Calculated properties

We ran GW (G0W0@HSE06) on orthorhombic ordered Mg₀.₅Cd₀.₅S₀.₅Te₀.₅ (Pmc2₁) and found that its theoretical band gap is 2.8 eV.
When rhombohedral Pt₆ScMg₈(10-11) (R-3) (slab thickness = 12.3 Å) is calculated with rMS-RPBEl (remark: doubtful: it includes the strain energy of another functional's geometry), the surface formation energy is 1.2 J/m^2.
We ran HISS on a neutral indium vacancy defect (4-fold site) in rhombohedral In₄SnMgSe₈ (R3m) (28-atom simulation cell) and found that its N(E) within ~0.4 eV of EF is 0.078 states/eV per atom.
When rhombohedral NbRbCl₆ (R-3) is calculated with LDA (remark: doubtful), the directionally averaged hole effective mass (harmonic mean) is 1.048 m₀.
We ran r2SCAN on nitrogen substituting for carbon in tetragonal aluminum monoxycarbide (P-4m2) (1/8 substitution) (remark: doubtful) and found that its total magnetization of the cell is 0.333 μB and its maximum spin magnetic moment on a single atom is 0.004 μB.
When a neutral nitrogen vacancy defect (site 4 of 8) in monoclinic ordered Sc₀.₁₂₅Ga₀.₁₂₅Al₀.₇₅N (Pm) (relative to the pure elements, supercell of 32 atoms) is calculated with r2SCAN, the formation enthalpy is 4.8 eV.
When arsenic substituting for silicon in trigonal magnesium orthosilicate (P-3m1) (1/6 substitution) is calculated with PET-OMat-S (machine-learned potential), the energy of substitution is 6.1 eV.
We ran rev-vdW-DF2 on triclinic ordered Sn₀.₅Si₀.₅AsS (P1) (remark: doubtful: the cell and its end members may not have kept one structure) and found that its E_mix (ref. SiAsS and SnAsS, both P-1) is 3.552 meV per atom.
When a (001) film of CaNiIn2 (about 8 Å thick) is calculated with vdW-DF3-opt2, the N(E) within ~0.2 eV of EF is 0.705 states/eV per atom.
When orthorhombic CoAuNa₂O₄ (Amm2) is calculated with LDA+U (remark: not the ground state), the maximum spin magnetic moment on a single atom is 1.678 μB.
We ran LDA+SOC on a sheet of 2H-cadmium iodide (3L) and found that its electron affinity χ is 4.2 eV.
We ran HSE06 on a (001) film of LaPdIn2 (about 11 Å thick) and found that its WF is 3.9 eV.
When a (001) film of Ni₄Rh₃ (~12 Å slab cut parallel to {100} of the cubic parent structure, with Co occupying the outermost Rh sites) is calculated with HISS, the N(E) within ~0.2 eV of EF is 0.248 states/eV per atom, the spin polarization P close to the Fermi level is -1.06 % and the maximum spin magnetic moment on a single atom is 2.471 μB.
We ran HSE06 on CaRhZn2 (Cmcm) and found that its N(E) within ~0.4 eV of EF is 0.354 states/eV per atom.
We ran r2SCAN on ruthenium substituting for rhodium in tetragonal GaRh₂Hf (I4/mmm) (1/16 substitution) and found that its lattice parameter a is 4.235 angstrom, its cell length c is 6.812 angstrom, its doped-site bond distance d_avg, averaged over the 12 nearest neighbours is 2.810 angstrom and its relative change in volume per atom is -0.057 %.
When cubic SnPd₂Mn (Fm-3m) is calculated with PBEsol, the net magnetization is 1.0 Bohr magnetons per atom. In the lab, it shows a net moment of 1.06 μB/atom.
We ran r2SCAN on ruthenium substituting for iridium in cubic IrFe₂Ti (F-43m) (1/8 substitution) (remark: doubtful) and found that its N(E) within ~0.4 eV of EF is 0.420 states/eV per atom, its spin polarization P close to the Fermi level is -15.69 %, its total magnetization of the cell is 40.12 μB and its maximum spin magnetic moment on a single atom is 3.131 μB.
When rhombohedral calcium iridate(0001) (R-3) (slab thickness = 9.7 Å) is calculated with PBEsol, the ionization potential is 4.9 eV.
When the (110) surface of Pd5Ag4Zn (P4/mmm) (6.0 Å film) is calculated with rev-vdW-DF2, the WF is 5.1 eV.
When a neutral selenium vacancy defect (next to 2 Cd, 1 Mg and 1 Zn) in tetragonal ordered Mg₀.₃₇₅Cd₀.₃₇₅Zn₀.₂₅Se (P-4) (relative to the pure elements, supercell of 32 atoms) is calculated with PET-OMat-S (machine-learned potential), the formation enthalpy is 2.7 eV.
When neutral oxygen in an interstitial position in orthorhombic Mo₃TiS₈ (Pmm2) (24-atom simulation cell) is calculated with HSE03, the N(E) within ~0.4 eV of EF is 0.172 states/eV per atom.
We ran HSE06 on antimony substituting for titanium in tetragonal titanium disulfide (I4₁/amd) (1/8 substitution) and found that its energy of substitution is 4.0 eV.
When arsenic substituting for nitrogen (site 6 of 7) in rhombohedral Cr₃Ti₂Hf₂N₇ (R3m) (doped with 4.76% arsenic) is calculated with BEEF-vdW (remark: doubtful: the run may have ended in a false, metastable or unconverged electronic or spin state), the N(E) within ~0.4 eV of EF is 0.673 states/eV per atom, the spin polarization P close to the Fermi level is 2.56 %, the total magnetization of the cell is 0.639 μB and the maximum spin magnetic moment on a single atom is 1.658 μB.
When Fe5Co2Ni5 (C2/m) is calculated with PBEsol, the volume per atom is 11 Å³ per atom.
When a neutral gallium vacancy defect (site 5 of 8) in monoclinic ordered GaP₀.₆₂₅Sb₀.₃₇₅ (Pm) (32-atom simulation cell) is calculated with r2SCAN, the average outward movement of the atoms coordinating the defect site is -0.158 angstrom and the maximum atomic displacement in the host lattice is 0.397 angstrom.
When a sheet of Bi2Sb2S3Te3 is calculated with HSE06, the electron affinity χ is 4.5 eV.
We ran PBEsol on Pd4Ge4SeS3 (P1) and found that its E_mix (ref. PdGeS and PdGeSe, both Pca21) is 7.410 meV per atom.
We ran PBEsol+SOC on the (0001) surface of EuCd2Sb2 (P-3m1) (14.9 Å film) (remark: doubtful) and found that its N(E) within ~0.2 eV of EF is 0.847 states/eV per atom.
When selenium substituting for sulfur (site 1 of 3) in a sheet of AlInS₃ (1/24 substitution) is calculated with SCAN, the electron affinity χ is 4.5 eV.
We ran PBEsol on the (100) surface of MoPt5 (Cmmm) (7.8 Å film) and found that its surface formation energy is 2.4 J/m^2.
When a sheet of SnHgSe2 (R3m) (1 layer) is calculated with rVV10, the energy of cleavage is 0.4 J/m^2.
We ran r2SCAN on a neutral Ge vacancy in GeSi2 (I41/amd) (30-atom cell) and found that its theoretical occupied-unoccupied gap is 0.000 eV.